DFT results

Y4Sc2C3 (C2/m) | PET-MAD-S 1.6 (machine-learned potential) (remark: without LO-TO splitting) | highest-frequency Γ mode without LO–TO splitting: 474 cm^-1
Mg₃Cd₂HgSe₆ (P3m1) | r2SCAN meta-GGA (remark: without LO-TO splitting) | highest-frequency Γ mode without LO–TO splitting: 314 cm^-1
Sr₂IrO₃ (Immm), using the Ba₂IrO₃ cell parameters | r2SCAN meta-GGA (remark: without LO-TO splitting) | highest-frequency Γ mode without LO–TO splitting: 695 cm^-1
Ca2ZnGa (Fm-3m), on the lattice of Ca2AuGa | PBEsol+D3 (remark: without LO-TO splitting) | highest-frequency Γ mode without LO–TO splitting: 203 cm^-1
CsAuPbTe₂ (Cmme) | GGA-PBEsol (remark: without LO-TO splitting) | highest-frequency Γ mode without LO–TO splitting: 193 cm^-1
TaV₂Si₆ (C222) | MACE-MPA-0 (machine-learned potential) (remark: without LO-TO splitting) | highest-frequency Γ mode without LO–TO splitting: 409 cm^-1
KAgC₂ (P4/mmm), -2.25% (110) biaxial strain | DFT-LDA (remark: without LO-TO splitting) | highest-frequency Γ mode without LO–TO splitting: 2088 cm^-1 [lab value: unstrained KAgC2 (P4/mmm): highest zone-centre phonon 1963 cm⁻¹ (Raman)]
WPd₃In₂ (P4/mmm) | r2SCAN meta-GGA (remark: without LO-TO splitting) | highest-frequency Γ mode without LO–TO splitting: 176 cm^-1
GeSnS₃Te (P3m1), -1% (0001) biaxial strain | rVV10 (remark: without LO-TO splitting) | highest-frequency Γ mode without LO–TO splitting: 322 cm^-1
TaSiP (P4/nmm) | HSE06 hybrid DFT (remark: without LO-TO splitting) | highest-frequency Γ mode without LO–TO splitting: 473 cm^-1
SrAg₅ (F4̄3m) | HISS (remark: without LO-TO splitting) | highest-frequency Γ mode without LO–TO splitting: 202 cm^-1
h-BN, +2.4% shear, axes [112̄0] and [0001] | DFT-LDA (remark: doubtful: differences from other cells or methods may come from unequal k-meshes, smearings or other settings; without LO-TO splitting) | highest-frequency Γ mode without LO–TO splitting: 1378 cm^-1 [lab value: unstrained BN (hexagonal layered (h-BN), P63/mmc): highest zone-centre phonon 1365 cm⁻¹ (powder, Raman spectroscopy)]
MgAgZn₂ (P4/mmm), using the MgPdZn₂ cell parameters | SevenNet-0 (machine-learned potential) (remark: without LO-TO splitting) | highest-frequency Γ mode without LO–TO splitting: 275 cm^-1
BaMg₂Cu₂ (I4/mmm) | r2SCAN meta-GGA (remark: without LO-TO splitting) | highest-frequency Γ mode without LO–TO splitting: 244 cm^-1
Ag₂GeS₃ (Cc), -0.5% (010) biaxial strain | GGA-PBEsol (remark: without LO-TO splitting) | highest-frequency Γ mode without LO–TO splitting: 403 cm^-1
Zr₅Si (R32) | GGA-PBEsol (remark: without LO-TO splitting) | highest-frequency Γ mode without LO–TO splitting: 320 cm^-1